DFT results

* B11 TiCu, -1.5% uniaxial strain along [110]: revTPSS electronic DOS in a window of about ±0.2 eV centered on the Fermi energy 0.613 states/eV per atom, average band velocity magnitude at EF 3.862 10⁵ m/s
* NbSbBr (R3m): optB88-vdW electronic DOS in a window of about ±0.2 eV centered on the Fermi energy 0.771 states/eV per atom, average band velocity magnitude at EF 3.226 10⁵ m/s
* TaRuO4 (Cmmm): GGA-PBE electronic DOS in a window of about ±0.2 eV centered on the Fermi energy 0.624 states/eV per atom
* ordered Si1.5Sn0.5C (P3m1, No. 156), at 4 GPa: LDA electronic DOS in a window of about ±0.2 eV centered on the Fermi energy 0.293 states/eV per atom
* RuIrGeSi (P4mm, No. 99), +0.5% biaxial strain in the (001) plane: GGA-PBE electronic DOS in a window of about ±0.2 eV centered on the Fermi energy 0.539 states/eV per atom, average band velocity magnitude at EF 4.419 10⁵ m/s, E_strain 0.854 meV/atom, average in-plane stress (σxx + σyy)/2 (tensile > 0) 1.454 GPa
* ReSTe (R3m): rev-vdW-DF2 electronic DOS in a window of about ±0.2 eV centered on the Fermi energy 0.783 states/eV per atom, average band velocity magnitude at EF 3.002 10⁵ m/s
* NiP (Cmcm, No. 63): LDA electronic DOS in a window of about ±0.2 eV centered on the Fermi energy 0.419 states/eV per atom, average band velocity magnitude at EF 6.537 10⁵ m/s
* SnGeSi (P3m1, No. 156), -2% uniaxial strain along [11-20]: GGA-PBEsol electronic DOS in a window of about ±0.2 eV centered on the Fermi energy 0.051 states/eV per atom, E_strain 3.143 meV/atom, longitudinal stress in uniaxial tension (+) or compression (−) -1.967 GPa
* LaIn2Sn (P4/mmm), +0.5% biaxial strain in the (110) plane: GGA-PBE (remark: doubtful: the k-mesh, or the interpolation on it, may be too coarse) electronic DOS in a window of about ±0.2 eV centered on the Fermi energy 0.645 states/eV per atom, average band velocity magnitude at EF 4.811 10⁵ m/s
* Mn2AlB2 MAB phase: GGA-PBEsol electronic DOS in a window of about ±0.2 eV centered on the Fermi energy 0.532 states/eV per atom, electron spin polarization in an energy window around EF 21.17 %, highest spin moment of any atom 0.343 Bohr magnetons; vs observed: ordered moment = 0.71 μB (for Mn, 1.6 K, neutron powder diffraction)
* InGa2PSb2 (P3m1, No. 156): GGA-PBEsol electronic DOS in a window of about ±0.2 eV centered on the Fermi energy 0.088 states/eV per atom
* ordered W0.5Mo0.5Si2 (C2/m, No. 12): GGA-PBEsol electronic DOS in a window of about ±0.2 eV centered on the Fermi energy 0.089 states/eV per atom
* CuGaO2 (R3m), +2.4% biaxial strain in the (10-10) plane, other dimensions held: PBE+D3(BJ) electronic DOS in a window of about ±0.2 eV centered on the Fermi energy 0.350 states/eV per atom, average band velocity magnitude at EF 1.819 10⁵ m/s
* NbN (Fm-3m): r²SCAN electronic DOS in a window of about ±0.2 eV centered on the Fermi energy 0.460 states/eV per atom, average band velocity magnitude at EF 8.560 10⁵ m/s
* PbZn4Se5 (I4/mmm, No. 139), at 3 GPa: optB88-vdW (remark: doubtful) electronic DOS in a window of about ±0.2 eV centered on the Fermi energy 0.143 states/eV per atom
* PbTiS3 (Pm-3m, No. 221), at 6 GPa: r²SCAN electronic DOS in a window of about ±0.2 eV centered on the Fermi energy 0.220 states/eV per atom
* PbPtCo2O4 (P2/m, No. 10): GGA-PBE electronic DOS in a window of about ±0.2 eV centered on the Fermi energy 0.315 states/eV per atom
* Re2Cr (P-3m1, No. 164), +1.2% biaxial strain in the (10-10) plane: GGA-PBE electronic DOS in a window of about ±0.2 eV centered on the Fermi energy 1.135 states/eV per atom, E_strain 5.824 meV/atom, average in-plane stress (σxx + σyy)/2 (tensile > 0) 5.744 GPa
* K (Im-3m, No. 229): PW91 electronic DOS in a window of about ±0.2 eV centered on the Fermi energy 0.752 states/eV per atom, average band velocity magnitude at EF 8.241 10⁵ m/s, Hill shear modulus 1.24 GPa, VRH-averaged elastic modulus E 3.33 GPa, C11 4.03 GPa, C12 3.36 GPa; vs observed: shear modulus = 1.3 GPa (bcc), Young's modulus = 3.54 GPa (bcc, 90 K), C11 = 3.7 GPa (300 K), C12 = 3.1 GPa (cubic, single crystal, 298 K, adiabatic)
* TaSiC2 (P3m1, No. 156), +1.5% shear strain between [11-20] and [1-100]: GGA-PBE electronic DOS in a window of about ±0.2 eV centered on the Fermi energy 0.486 states/eV per atom, average band velocity magnitude at EF 3.319 10⁵ m/s
* TiHfMoSi6 (P2, No. 3): LDA electronic DOS in a window of about ±0.2 eV centered on the Fermi energy 0.268 states/eV per atom
* Pd3AuCu4 (Pmm2, No. 25), -2% uniaxial strain along [001]: GGA-PBEsol (remark: doubtful: the k-mesh, or the interpolation on it, may be too coarse) electronic DOS in a window of about ±0.2 eV centered on the Fermi energy 0.414 states/eV per atom
* V2CO (P-6m2, No. 187): WC electronic DOS in a window of about ±0.2 eV centered on the Fermi energy 0.411 states/eV per atom, average band velocity magnitude at EF 2.563 10⁵ m/s
* CdSnS2 (P4mm, No. 99): LDA (remark: doubtful) electronic DOS in a window of about ±0.2 eV centered on the Fermi energy 0.155 states/eV per atom
* Fe3Ni2 (P4/mmm, No. 123), +0.75% biaxial strain in the (100) plane: GGA-PBE electronic DOS in a window of about ±0.2 eV centered on the Fermi energy 0.695 states/eV per atom, electron spin polarization in an energy window around EF -41.97 %, highest spin moment of any atom 2.655 Bohr magnetons, E_strain 1.458 meV/atom, average in-plane stress (σxx + σyy)/2 (tensile > 0) 2.902 GPa; vs observed: unstrained Fe0.6Ni0.4 (alloy, Fm-3m): ordered moment = 2.44 μB (polycrystal, for Fe, 298 K, disordered, neutron scattering)
* MoHfP2 (P-3m1, No. 164), +2.4% uniaxial strain along [11-20]: GGA-PBE electronic DOS in a window of about ±0.2 eV centered on the Fermi energy 0.435 states/eV per atom, E_strain 4.984 meV/atom, longitudinal stress in uniaxial tension (+) or compression (−) 4.145 GPa
* Ti2TaWN4 (P3m1, No. 156), -3% biaxial strain in the (0001) plane: GGA-PBE electronic DOS in a window of about ±0.2 eV centered on the Fermi energy 0.382 states/eV per atom
* Ni3Cu3Al2 (R-3m): LDA electronic DOS in a window of about ±0.2 eV centered on the Fermi energy 0.502 states/eV per atom
* ReMoO6 (P4/mmm): LDA electronic DOS in a window of about ±0.2 eV centered on the Fermi energy 0.152 states/eV per atom, Hill shear modulus 129.9 GPa, VRH-averaged elastic modulus E 333.1 GPa, C11 421.5 GPa, C12 287.5 GPa, C13 52.56 GPa
* Nb (Im-3m), -1.5% biaxial strain in the (001) plane: GGA-PBE electronic DOS in a window of about ±0.2 eV centered on the Fermi energy 1.513 states/eV per atom, average band velocity magnitude at EF 5.556 10⁵ m/s, E_strain 6.345 meV/atom, average in-plane stress (σxx + σyy)/2 (tensile > 0) -3.719 GPa
* Sr2PbSnO6 (P4/mmm), on the lattice of Ba2PbSnO6: GGA-PBE (remark: doubtful) electronic DOS in a window of about ±0.2 eV centered on the Fermi energy 0.115 states/eV per atom
* ZrReSi (P-62m, No. 189), at 3 GPa: GGA-PBEsol electronic DOS in a window of about ±0.2 eV centered on the Fermi energy 0.271 states/eV per atom